DFT results

We ran PBEsol on InB3N4 in P-43m and found that its bulk modulus is 278 GPa.

When SnSi11 in R3 (+4.5% biaxial strain in the (0001) plane, other dimensions held) is calculated with LDA, the energy relative to the unstrained cell is 53.89 meV/atom and the mean in-plane stress, positive in tension is 8.423 GPa.

We ran LDA on CdB4Si in Pmmm and found that its calculated band gap is 0.00 eV.

We ran PBE on Rb2PtCl4 in P4/mmm and found that its shear modulus (Hill average) is 6.44 GPa, its Young's modulus (Hill average) is 16.12 GPa, its elastic constant C11 is 21.37 GPa, its elastic constant C12 is 4.03 GPa and its elastic constant C13 is 6.56 GPa.

We ran r2SCAN on Li2BaTa2O7 in I4/mmm (-1.5% uniaxial strain along [110]) and found that its lattice constant a is 3.972 Å, its lattice constant c is 18.27 Å, its density is 7.205 g/cm³, its mean distance to the nearest neighbour is 2.042 Å, its shortest distance from Ta to its first shell of neighbours is 1.866 Å and its longest distance from Ta to its first shell of neighbours is 2.174 Å.

We ran PBEsol on wurtzite MgSe in P63mc (+1.8% shear strain between [0001] and [11-20]) and found that its mean electron effective mass is 0.19 electron masses.

When GaVCGe in P3m1 is calculated with PBE, the formation energy is 0.52 eV per atom.

When PtMoSe2Te2 in Pm is calculated with LDA, the density of states within about 0.2 eV of the Fermi level is 0.686 states/eV per atom.

We ran LDA on HfTa in Cmmm and found that its density of states within about 0.2 eV of the Fermi level is 1.599 states/eV per atom and its mean Fermi velocity is 4.324 10⁵ m/s.

We ran PBE on RuFe3C4 in R3 (-2.25% biaxial strain in the (11-20) plane) (remark: doubtful: the gap is so narrow that the bands may be inverted) and found that its mean electron effective mass is 1.37 electron masses.

We ran PBE+D3(BJ) on TaMo3S7Te in Cm and found that its formation energy is -0.94 eV per atom.

We ran MACE-MPA-0 (machine-learned potential) on α-NiS in P63/mmc (+3.6% biaxial strain in the (0001) plane) and found that its volume is 14.1 Å³ per atom. Experiment gives unstrained NiS (P63/mmc) a volume of 13.71 Å³/atom (300 K, diffraction).

When In2Pb in Fm-3m (on the lattice of Mg2Pb) is calculated with PBE, the calculated band gap is 0.00 eV.

When BiFeO2S in P4mm (+4.5% uniaxial strain along [110]) is calculated with PBE, the volume is 16.9 Å³ per atom.

We ran PBEsol on LiIn3O2 in R-3m and found that its density is 5.496 g/cm³, its mean distance to the nearest neighbour is 2.002 Å, its lattice constant a is 7.338 Å and its mean distance from the In site to its 2 nearest neighbours is 2.236 Å.

We ran PBE on MgZn2O3 in C2/m and found that its mean electron effective mass is 0.24 electron masses.

When B3PAsSb in P3m1 is calculated with LDA, the calculated smallest direct gap is 1.545 eV.

When Ga5AlP5As in Cm (-1% biaxial strain in the (001) plane) is calculated with LDA, the lattice constant a is 12.82 Å, the lattice constant b is 3.793 Å, the lattice constant c is 10.97 Å, the density is 4.187 g/cm³, the mean distance to the nearest neighbour is 2.289 Å and the shortest distance from Al to its first shell of neighbours is 2.363 Å.

When TbGd4Ag2Sb in I4/mcm is calculated with PBE+U, the formation energy is -0.41 eV per atom.

We ran LDA on YSc2Al2N5 in Imm2 and found that its calculated smallest direct gap is 0.796 eV.

We ran AM05 on Hf4Nb in P-3m1 (at 1 GPa) and found that its density of states within about 0.2 eV of the Fermi level is 0.894 states/eV per atom.

We ran PET-MAD-S 1.6+D3(BJ) (machine-learned potential) on ordered Sc0.4Ga0.2Al0.4N in R-3m and found that its shear modulus (Hill average) is 171.9 GPa, its Young's modulus (Hill average) is 415.9 GPa, its elastic constant C11 is 490.4 GPa, its elastic constant C12 is 131.9 GPa, its elastic constant C13 is 88.12 GPa and its elastic constant C33 is 551.4 GPa.

We ran CHGNet 0.3.0 (machine-learned potential) on ZrBeSi in P63/mmc (-1.5% biaxial strain in the (10-10) plane) and found that its volume is 14.6 Å³ per atom.

When LiGaO2 in Cmmm is calculated with PBE, the formation energy is -1.99 eV per atom.

We ran AM05 on ZnSiN2 in P3m1 and found that its formation energy is -0.51 eV per atom.

When Ag2ZnGeH8 in P3m1 is calculated with PBE, the calculated band gap is 0.00 eV.

When Ga3AlAs2Bi2 in Pm (+2% biaxial strain in the (001) plane, other dimensions held) is calculated with PBE, the calculated band gap is 0.00 eV.

We ran PBEsol on CaF2 in Fm-3m and found that its shear modulus (Hill average) is 42.32 GPa, its Young's modulus (Hill average) is 109.3 GPa, its elastic constant C11 is 167.6 GPa, its elastic constant C12 is 47.11 GPa and its elastic constant C44 is 33.31 GPa. In experiments on it, the shear modulus is 42 GPa (cubic, polycrystal, 293 K), the Young's modulus is 111 GPa (polycrystal, conventional grain size), the C11 is 165 GPa (single crystal, 220 K), the C12 is 43.98 GPa (single crystal, 298 K) and the C44 is 33.9 GPa (fluorite, single crystal, 298 K).

We ran PBEsol on PrZn5 in P6/mmm and found that its calculated band gap is 0.00 eV.

We ran WC on C15 CaAl2 in Fd-3m (remark: doubtful) and found that its density of states within about 0.2 eV of the Fermi level is 0.510 states/eV per atom.

When TiSi3O8 in C2 is calculated with PBEsol (remark: doubtful), the mean electron effective mass is 5.99 electron masses.

When ordered Hf0.5Zr0.5O2 in P-4m2 is calculated with PBE+U (remark: without LO-TO splitting), the highest zone-center phonon frequency is 634 cm⁻¹.